{"compound": "ordered Ge1.5Si1.5N4", "space_group": "R3", "system": "+3% uniaxial strain along [0001], other dimensions held", "method": "evGW@r2SCAN", "calculated lowest direct bandgap [eV]": 5.212}
{"compound": "HgZnCuBS4", "space_group": "I-4", "system": "on the lattice of CuZnHgBSe4", "method": "PBE0", "calculated lowest direct bandgap [eV]": 2.024}
{"compound": "alpha-CF4", "space_group": "C2/c", "method": "r2SCAN+D3(BJ)", "cell volume per atom [Å³ per atom]": 12.6, "measured": "volume = 13.28 Å³/atom (diffraction)"}
{"compound": "Sn2Ge", "space_group": "Fm-3m", "method": "DFT (LDA)", "cell volume per atom [Å³ per atom]": 26.2}
{"compound": "Al3GaNAs3", "space_group": "P3m1", "method": "DFT-PBEsol", "formation energy [eV per atom]": -0.37}
{"compound": "Mg4Ir3RhPt4Zn4", "space_group": "P-43m", "method": "MACE-MPA-0 (machine-learned potential)", "formation energy [eV per atom]": -0.50}
{"compound": "SiC", "space_group": "P3m1", "system": "+2.25% shear strain between [11-20] and [0001]", "method": "mBJ", "median of the energy distribution of optical transitions [eV]": 8.416}
{"compound": "In2HgS4", "space_group": "I-4", "method": "PBEsol+D3", "calculated lowest direct bandgap [eV]": 1.103, "measured": "In2HgS4 (Fd-3m): smallest direct gap = 1.75 eV (optical reflection)"}
{"compound": "C10H6Cl2N2S2", "space_group": "P-1", "method": "DFT (LDA)", "calculated band gap [eV]": 2.50}
{"compound": "NpSO5", "system": "two-dimensional crystal, +1.2% biaxial strain in its plane", "method": "DFT-PBEsol", "remark": "doubtful", "electron work function [eV]": 6.37}
{"compound": "Pb3HgTe4", "space_group": "R-3m", "method": "PET-MAD-S 1.6 (machine-learned potential)", "remark": "without LO-TO splitting", "highest-frequency Γ mode without LO–TO splitting [1/cm]": 114}
{"compound": "Hg6SSeTe4", "space_group": "P3m1", "method": "MACE-MPA-0 (machine-learned potential)", "polycrystalline shear modulus in the Voigt-Reuss-Hill approximation [GPa]": 13.25, "Young's modulus (Voigt–Reuss–Hill average) [GPa]": 35.43, "c11 [GPa]": 56.73, "c12 [GPa]": 31.55, "c13 [GPa]": 22.35, "c33 [GPa]": 60.53}
{"compound": "Ir2Y7Te2", "space_group": "Imm2", "method": "DFT-r2SCAN", "cell volume per atom [Å³ per atom]": 27.0}
{"compound": "Al2Se5", "space_group": "C2/m", "system": "at 1.5 GPa", "method": "DFT (LDA)", "m_h* (harmonic average over directions) [m0]": 0.725}
{"compound": "PbCu2BeSe4", "space_group": "C2", "method": "DFT-r2SCAN", "cell volume per atom [Å³ per atom]": 22.3}
{"compound": "Re3FeCo4", "space_group": "I4/mmm", "method": "PBEsol+SOC", "remark": "doubtful", "density of states within about 0.4 eV of the Fermi energy [states/eV per atom]": 1.031, "largest atomic spin magnetic moment [μ_B]": 1.915, "largest magnitude of the atomic orbital moment μ_L [μ_B]": 0.093}
{"compound": "Pt2YGe2", "space_group": "I4/mmm", "method": "DFT-PBEsol", "formation energy [eV per atom]": -0.84}
{"compound": "MnCr2TiO8", "space_group": "Cm", "method": "DFT-r2SCAN", "cell volume per atom [Å³ per atom]": 11.1}
{"compound": "AlCu2BS4", "space_group": "P1", "method": "DSH", "calculated band gap [eV]": 2.11}
{"compound": "AuLiRb2H6", "space_group": "I4/mmm", "method": "DFT-HSE06", "cell length a [Å]": 5.738, "unit-cell edge length c [Å]": 10.02, "calculated density [g/cm³]": 3.833, "mean nearest-neighbour (NN) spacing [Å]": 1.941, "minimum distance from H to its nearest neighbors [Å]": 1.633, "longest H–neighbour distance in the first coordination sphere [Å]": 1.776}
{"compound": "ZnMg3S3Te", "space_group": "Pm", "method": "DFT-r2SCAN", "cell volume per atom [Å³ per atom]": 24.1}
{"compound": "ZrHfS3", "space_group": "C2/m", "system": "+1.6% uniaxial strain along [100]", "method": "PET-MAD-S 1.6 (machine-learned potential)", "energy difference ΔE with respect to the unstrained lattice [meV per atom]": 1.948, "stress along the uniaxial loading direction (positive for tension) [GPa]": 1.937}
{"compound": "PtTeSe", "space_group": "P-3m1", "method": "rVV10", "density of states within about 0.4 eV of the Fermi energy [states/eV per atom]": 0.387, "polycrystalline shear modulus in the Voigt-Reuss-Hill approximation [GPa]": 28.07, "Young's modulus (Voigt–Reuss–Hill average) [GPa]": 71.90, "c11 [GPa]": 143.4, "c12 [GPa]": 49.79, "c13 [GPa]": 35.55}
{"compound": "PtNiF6", "space_group": "R-3", "method": "DFT-HSE06", "remark": "doubtful", "m_h* (harmonic average over directions) [m0]": 3.281}
{"compound": "Re7Ta2", "space_group": "P-3m1", "method": "MACE-MPA-0 (machine-learned potential)", "formation energy [eV per atom]": 0.03}
{"compound": "MoPd8", "space_group": "I4/mmm", "system": "-1.5% biaxial strain in the (001) plane", "method": "r2SCAN-L", "remark": "doubtful: the average over energy may be far from the value at the Fermi level itself, and can even change the other way", "density of states within about 0.2 eV of the Fermi energy [states/eV per atom]": 0.837}
{"compound": "Ga2O3", "space_group": "Pnma", "method": "DFT-HSE06", "remark": "doubtful: a label or description may not fit the structure that was computed", "cell volume per atom [Å³ per atom]": 12.3, "measured": "Ga2O3 (C2/m): volume = 10.44 Å³/atom (273 K, diffraction)"}
{"compound": "C28H16S2", "space_group": "P21/c", "system": "at 4.5 GPa", "method": "rVV10", "frequency of the lowest Γ-point optical mode (negative values denote imaginary frequencies) [1/cm]": 31.04}
{"compound": "C4H8Cl2N8Zn", "space_group": "P21/c", "method": "rVV10", "m_h* (harmonic average over directions) [m0]": 5.948}
{"compound": "Pb2HgSr4", "space_group": "R-3m", "method": "DFT-r2SCAN", "calculated lowest direct bandgap [eV]": 0.573}
{"compound": "PdCoTi2", "space_group": "P4/mmm", "method": "DFT-r2SCAN", "cell volume per atom [Å³ per atom]": 14.1}
{"compound": "PtLa4SeS2", "space_group": "P2/m", "method": "DFT-r2SCAN", "density of states within about 0.4 eV of the Fermi energy [states/eV per atom]": 0.654}